DFT results

Ga₂HgTe₂Se₂ in No. 1
functional: PBEsol
formation energy: -0.36 eV/atom

AgTmSe₂ in No. 113
functional: SevenNet-0 (machine-learned potential)
mean atomic volume: 24.4 Å3/atom

Ga₄TeSeS₂, free-standing 2D crystal, -1.5% uniaxial strain along a shortest lattice vector
functional: CHGNet 0.3.0 (machine-learned potential)
strain energy: 0.670 meV per atom
in-plane uniaxial stress (+ tensile, − compressive): -0.471 N/m

cubic BaSi₂
functional: WC
mean atomic volume: 24.9 Å3/atom
measured: BaSi2 (P-3m1): volume = 25.20 Å³/atom (diffraction)

Pt₂Zr₃Si₄ in No. 12, +1.5% biaxial strain in the (010) plane
functional: revTPSS
calculated energy band gap: 0.00 eV

Sn₂HfTiS₈ in No. 10, on the lattice of TiVSn2S8
functional: rev-vdW-DF2
calculated energy band gap: 0.00 eV

AuHgNi₁₀ in No. 12, +6.75% shear strain between [010] and [100]
functional: HSE12s
remark: doubtful: the cells may be in different spin or electronic states, so their differences needn't come from the stated change
magnetic moment per atom: 0.76 Bohr magnetons per atom

Sc₆As₄TeS in No. 12, +1% uniaxial strain along [001]
functional: r2SCAN
distance from arsenic to the furthest atom in its first coordination sphere: 2.772 Å
mean transverse strain ε_trans: -0.241 %